With r2SCAN, we obtain for Fe2Na2OSe2 (I4/mmm) (spins parallel) a density of states within about 0.4 eV of the Fermi level of 0.301 states/eV per atom, a spin polarisation near the Fermi level of -77.94 % and a largest spin moment on one atom of 3.511 μB. When Fe2Na2OSe2 (I4/mmm) is measured, the ordered moment is 3 μB (powder, for Fe, 57Fe Mössbauer hyperfine field extrapolated to 0 K). With LDA+U, we obtain for La2NiAlO6 (R-3) (spins ferromagnetic) a density of states within about 0.4 eV of the Fermi level of 0.232 states/eV per atom, a spin polarisation near the Fermi level of 93.24 % and a largest spin moment on one atom of 1.385 μB. Calculations on Hg3PbTe4 (Pm) with PBEsol (remark: doubtful: a label or description may not fit the structure that was computed) yield a density of states within about 0.4 eV of the Fermi level of 0.237 states/eV per atom and an energy relative to the Amm2 order of 0.004 meV/atom. With HSE06+D3(BJ), we obtain for Mo3S7SeV (Cm) (-3% uniaxial strain along [001]) a density of states within about 0.4 eV of the Fermi level of 0.196 states/eV per atom, an energy relative to the unstrained cell of 11.69 meV/atom and a uniaxial stress, positive in tension of -7.518 GPa. Calculations on Cu2PbSn3 (Pn-3m) with PBEsol (remark: doubtful) yield a density of states within about 0.4 eV of the Fermi level of 0.527 states/eV per atom. With r2SCAN, we obtain for Mo5Ge3 (I4/mcm) (-2.25% uniaxial strain along [110]) a density of states within about 0.4 eV of the Fermi level of 0.642 states/eV per atom, an energy relative to the unstrained cell of 7.935 meV/atom and a uniaxial stress, positive in tension of -7.584 GPa. Calculations on NbO12P6 (R-3) with r2SCAN yield a density of states within about 0.4 eV of the Fermi level of 0.270 states/eV per atom. Calculations on CrN4Nb2Ti (Imma) with r2SCAN yield a density of states within about 0.4 eV of the Fermi level of 0.461 states/eV per atom, a spin polarisation near the Fermi level of 15.52 % and a largest spin moment on one atom of 2.627 μB. Calculations on Co2Cu5Ni5 (C2/m) with PBEsol yield a density of states within about 0.4 eV of the Fermi level of 1.093 states/eV per atom, a spin polarisation near the Fermi level of -53.49 % and a largest spin moment on one atom of 1.731 μB. Calculations on Ir2Pb5 (C2/c) (on the lattice of Ir2In5) with HSE06 yield a density of states within about 0.4 eV of the Fermi level of 0.435 states/eV per atom. With HSE06, we obtain for Nb7Ni (R-3m) a density of states within about 0.4 eV of the Fermi level of 0.736 states/eV per atom. With MS-B86bl, we obtain for P2ScZr (P4/mmm) a density of states within about 0.4 eV of the Fermi level of 0.330 states/eV per atom. With SOGGA11, we obtain for Mo3S8V (P-6m2) (remark: doubtful: the run may have ended in a false, metastable or unconverged electronic or spin state) a density of states within about 0.4 eV of the Fermi level of 0.232 states/eV per atom and a largest spin moment on one atom of 0.000 μB. Calculations on Al3In3Rh2 (Pmc21) (at 6 GPa) with SCAN yield a density of states within about 0.4 eV of the Fermi level of 0.330 states/eV per atom. With PBEsol, we obtain for MnAs (Pnma) (on the lattice of MnP) a density of states within about 0.4 eV of the Fermi level of 0.698 states/eV per atom, a spin polarisation near the Fermi level of -15.69 % and a largest spin moment on one atom of 1.312 μB. Experimentally, unstrained MnAs (NiAs type, P63/mmc) has an ordered moment of 3.4 μB (for Mn). With rev-vdW-DF2, we obtain for MoNbTaW (P-43m) a density of states within about 0.4 eV of the Fermi level of 0.721 states/eV per atom.